rhombohedral CoZrF6: theory against experiment

Volume: calculated: r2SCAN 14.97 Å³/atom; r2SCAN+U 15.08 Å³/atom | lab: 15.07 Å³/atom (diffraction)